DFT results

CdC4N2H4Cl2 (C2/m) by HSE06 => theoretical smallest direct band-gap energy Eg,dir 4.13 eV
high-temperature BaGeO3 by HSE06 => theoretical smallest direct band-gap energy Eg,dir 5.50 eV
TlGaTe2 (I4/mcm) by HSE06 => theoretical smallest direct band-gap energy Eg,dir 1.01 eV, theoretical energy gap including spin-orbit interaction 0.81 eV, ρ 6.92 g/cc, ΔE vs. competing phases -69 meV per atom; vs measured: band gap 0.84 eV (thermal gap from electrical transport)
Cd5TeSe4 (P3m1) by HSE06 => theoretical smallest direct band-gap energy Eg,dir 0.86 eV; vs measured: CdSe0.8Te0.2 (alloy, P63mc): band gap 1.56 eV (film, optical absorption)
Mg5Te4Se (I-4) by HSE06 => theoretical smallest direct band-gap energy Eg,dir 3.28 eV, theoretical energy gap including spin-orbit interaction 3.02 eV
NdRbS2 (R-3m) by r2SCANh (remark: 4f levels left out) => theoretical smallest direct band-gap energy Eg,dir 3.67 eV, theoretical energy gap including spin-orbit interaction 3.13 eV
CdAlAsSe (R3m) by HSE06 => theoretical smallest direct band-gap energy Eg,dir 2.02 eV, theoretical energy gap including spin-orbit interaction 1.90 eV
hemimorphite (Zn4Si2O7(OH)2·H2O) by HSE06 => theoretical smallest direct band-gap energy Eg,dir 5.45 eV
Al2SiTe (I-42d) by HSE06+D3 => theoretical smallest direct band-gap energy Eg,dir 1.51 eV, theoretical energy gap including spin-orbit interaction 1.39 eV, ρ 3.43 g/cc, ΔE vs. competing phases 70 meV per atom
beta-UCdO4 by HSE06 => theoretical smallest direct band-gap energy Eg,dir 3.90 eV, theoretical energy gap including spin-orbit interaction 3.49 eV
YKS2 (R-3m) by HSE06 => theoretical smallest direct band-gap energy Eg,dir 4.07 eV
Cs2AgSbCl6 double perovskite (Fm-3m) by HSE06 => theoretical smallest direct band-gap energy Eg,dir 3.26 eV, theoretical energy gap including spin-orbit interaction 2.10 eV
namansilite (MnNaSi2O6) by HSE06 => theoretical smallest direct band-gap energy Eg,dir 3.03 eV, ρ 3.59 g/cc, ΔE vs. competing phases -5 meV per atom; vs measured: density 3.51 g/cm³ (clinopyroxene)
Ga5P3Te3 (Pc) by HSE06 => theoretical smallest direct band-gap energy Eg,dir 0.79 eV
HfSr2S4 (Pbca) by HSE06 => theoretical smallest direct band-gap energy Eg,dir 2.46 eV, theoretical energy gap including spin-orbit interaction 2.41 eV, ρ 4.39 g/cc, ΔE vs. competing phases 40 meV per atom
Mg4Ti5NbO16 (P1) by HSE06 => theoretical smallest direct band-gap energy Eg,dir 0.17 eV
Ba(O2)2 (P-1) by HSE06 => theoretical smallest direct band-gap energy Eg,dir 2.39 eV, theoretical energy gap including spin-orbit interaction 2.37 eV, ρ 3.87 g/cc, ΔE vs. competing phases 70 meV per atom
pyroxene-type GaBiO3 by r2SCAN => theoretical smallest direct band-gap energy Eg,dir 2.46 eV
RuLiCs2I6 (P-3m1) by HSE06 => theoretical smallest direct band-gap energy Eg,dir 1.77 eV
AuBr (P42/ncm) by HSE06 => theoretical smallest direct band-gap energy Eg,dir 2.54 eV
TiLi2N2 (P-3m1) by HSE06 => theoretical smallest direct band-gap energy Eg,dir 2.60 eV
calcite-type GaBO3 by HSE06 => theoretical smallest direct band-gap energy Eg,dir 6.24 eV, theoretical energy gap including spin-orbit interaction 6.24 eV, ρ 4.98 g/cc, ΔE vs. competing phases -8 meV per atom
Ca2NCl (R-3m) by HSE06 => theoretical smallest direct band-gap energy Eg,dir 3.56 eV, ρ 2.82 g/cc, ΔE vs. competing phases -119 meV per atom
In2Cd3Te6 (R3) by HSE06 => theoretical smallest direct band-gap energy Eg,dir 1.42 eV
ScAgSe2 (P-3m1) by HSE06 => theoretical smallest direct band-gap energy Eg,dir 2.26 eV, ρ 5.88 g/cc, ΔE vs. competing phases 7 meV per atom; vs measured: ScAgSe2 (orthorhombic, AgErSe2 type, P212121): density 5.33 g/cm³ (X-ray density)
SnLa2O5 (Pnma) by HSE06 => theoretical smallest direct band-gap energy Eg,dir 4.51 eV, ρ 6.44 g/cc, ΔE vs. competing phases 52 meV per atom
In2MgGeN4 (Pmn21) by HSE06 => theoretical smallest direct band-gap energy Eg,dir 2.22 eV
Ba3B6O11F2 (P21) by HSE06 => theoretical smallest direct band-gap energy Eg,dir 7.17 eV
NbPrO4 (C2/c) by HSE06 (remark: 4f levels left out) => theoretical smallest direct band-gap energy Eg,dir 5.35 eV
SnAu3P7 (P21/m) by HSE06 => theoretical smallest direct band-gap energy Eg,dir 0.76 eV, theoretical energy gap including spin-orbit interaction 0.47 eV
Mo2GdKO8 (Pbcn) by HSE06 => theoretical smallest direct band-gap energy Eg,dir 5.06 eV
NaTlTi4P6O24 (R-3) by HSE06 => theoretical smallest direct band-gap energy Eg,dir 4.00 eV, theoretical energy gap including spin-orbit interaction 3.95 eV, ρ 3.54 g/cc, ΔE vs. competing phases 7 meV per atom